DFT results

orthorhombic Cs3Au2I (No. 71), -1% strain applied along the [001] axis by MN12-SX -> calculated direct band gap 2.872 eV
ScCdAlO4 (R3m) by PBEsol (remark: doubtful) -> reciprocal of the direction-averaged inverse hole effective mass 2.738 m_0
Sc2Zr2Si3GeAs4 (Fmm2) by PET-MAD-S 1.6 (machine-learned potential) -> heat of formation -0.8 eV/atom
monoclinic LaSe2 (No. 14) by r²SCANh -> calculated bandgap 0.9 eV; vs expt.: LaSe2 (P21/c): band gap = 1.06 eV (film, optical transmission)
cubic Ti2TaSn (No. 225) by LDA (VWN) -> calculated bandgap 0.0 eV
orthorhombic GaAl2N3 (No. 44), pressure: 9 GPa by PET-MAD-S 1.6 (machine-learned potential) -> mean atomic volume 10 Å³ per atom
orthorhombic La3P2Te (No. 71) by LDA (VWN) -> electronic DOS in a window of about ±0.2 eV centered on the Fermi energy 0.349 states/eV per atom
rhombohedral ZnInAsSe (No. 160) by HSE06 -> cell parameter a 4.201 Å, c 20.41 Å, mass density 5.335 g/cc, average nearest-neighbor distance 2.508 Å, shortest bond length from As to its first coordination sphere 2.447 Å, maximum distance from As to its first-shell neighbors 2.584 Å
orthorhombic CsBrF2 (No. 58), +1.5% biaxial strain parallel to (010), zero out-of-plane strain by PBEsol -> softest optical mode frequency at q = 0 (negative if unstable) 25.59 cm⁻¹, ⟨ε_∞⟩ 2.333, mean long-wavelength refractive index 1.527
tetragonal InAsO4 (No. 141) by r2SCAN -> softest optical mode frequency at q = 0 (negative if unstable) 74.87 cm⁻¹, ⟨ε_∞⟩ 3.691, mean long-wavelength refractive index 1.921, birefringence Δn (n_e − n_o) 0.127
cubic ordered MgS0.25Se0.75 (No. 221) by vdW-DF2 -> mean atomic volume 21 Å³ per atom
hexagonal HfZrNi4Al2 (No. 187) by HSE06 -> heat of formation -0.7 eV/atom